First-principles data

- BaCd₂O₃ in Pmmn, No. 59: HSE06 theoretical E_g 1.81 eV
- Ca6N3HBr2 in P-3m1: HSE06 theoretical E_g 3.31 eV
- Zn₅Se₄S in R3m, No. 160: GW (G0W0 from HSE06) theoretical E_g 3.00 eV [experiment: ZnS0.2Se0.8 (P63mc): band gap = 2.84 eV (nanostructure, UV-vis absorption edge)]
- TlLa3O6 in Ia-3: HSE06 theoretical E_g 2.35 eV
- Pd₃In₇ in Im-3m, No. 229: r2SCAN theoretical E_g 0.00 eV
- K2BaF4 in I41/amd: r2SCAN theoretical E_g 6.74 eV
- BaGa₂SiS₆ in P1, No. 1, no spin: HSE06 theoretical E_g 3.86 eV [experiment: BaGa2SiS6 (trigonal, R3): band gap = 3.75 eV]
- Zn₂In₂O₅ in R3m, No. 160: DD-RSH-CAM with spin-orbit coupling theoretical E_g 3.53 eV [experiment: Zn2In2O5 (phase not stated): band gap = 2.9 eV (3.6e+20 carriers per cm³)]
- Ba₃In₂O₅F₂ in I4/mmm, No. 139: r2SCAN theoretical E_g 2.42 eV
- HgGeS in P2₁/m, No. 11: G0W0 with spin-orbit coupling theoretical E_g 0.75 eV
- LiYAsH in P4/nmm, No. 129: HSE06 theoretical E_g 1.09 eV
- Cd2ZnTe2Se in Cmc21: HSE06 theoretical E_g 1.69 eV